Simulation summary

Formula  Symmetry  Case  Theory  Remark  ω_max(Γ) [1/cm]  observed
cubic Mg-Ag-Zn compound Mg2AgZn  Fm-3m, cubic  -  DFT (PBE)  without LO-TO splitting  225  -
trigonal gallium aluminum phosphide Ga2AlP3  P3m1, trigonal  -  MACE-MPA-0+D3(BJ) (machine-learned potential)  without LO-TO splitting  448  -
tetragonal ruthenium iridium silicide RuIrSi4  P4/mmm, tetragonal  -  PET-OMat-S (machine-learned potential)  without LO-TO splitting  351  -
CoZnAl  F-43m  -  DFT (PBEsol)  without LO-TO splitting  302  -
trigonal lutetium fluoride  P-3m1, trigonal  under 12 GPa  DFT (PBEsol)  without LO-TO splitting  532  LuF3 (Pnma) at ambient pressure: highest zone-centre phonon = 528 cm⁻¹ (295 K, polarized Raman)
Si5Ge3  P-43m  at 2 GPa  DFT-LDA  without LO-TO splitting  489  -
tetragonal potassium vanadium niobium oxide K2VNbO6  P4/mmm, tetragonal  -  PET-OMat-S (machine-learned potential)  without LO-TO splitting  731  -
rhombohedral Ru-Pt-Ni compound RuPtNi2  R-3m, rhombohedral  -  PET-OMat-S (machine-learned potential)  without LO-TO splitting  264  -
orthorhombic vanadium tantalum niobium oxide VTa2NbO8  Cmm2, orthorhombic  -  SevenNet-0 (machine-learned potential)  without LO-TO splitting  717  -
monoclinic potassium magnesium manganese fluoride K2MgMnF6  C2/m, monoclinic  -  DFT (PBE)  without LO-TO splitting  424  -
cubic Ti-Pt-Zn compound TiPtZn2  Fm-3m, cubic  -  MACE-MPA-0 (machine-learned potential)  without LO-TO splitting  216  -
D022 tantalum trialuminide  -  uniaxial strain ∥ [001]: +1%  vdW-DF-C09  without LO-TO splitting  366  -
tetragonal ordered In0.75Ga0.25Te  I-42m, tetragonal  -  DFT (PBEsol)  without LO-TO splitting  203  -
cubic Mo-Ru-Al compound MoRu2Al  Fm-3m, cubic  under 9 GPa  DFT (PBEsol)  without LO-TO splitting  338  -
rhombohedral thallium arsenic selenide  R3m, rhombohedral  -  DFT (PBE)  without LO-TO splitting  231  -
trigonal chromium molybdenum oxide Cr2MoO9  P-3m1, trigonal  -  MACE-MPA-0 (machine-learned potential)  without LO-TO splitting  713  -